Compound  Symmetry  System  experimental value  Theory  Remark  Result
La4Ti3O12  R-3  -  band gap = 3.95 eV (powder, diffuse reflectance onset)  GGA-PBEsol  -  calculated bandgap 3.0 eV
CsSbI4  C2/c  (111) surface  -  r²SCAN+rVV10  perhaps lowered by a distortion  E_surf 0.2 J/m²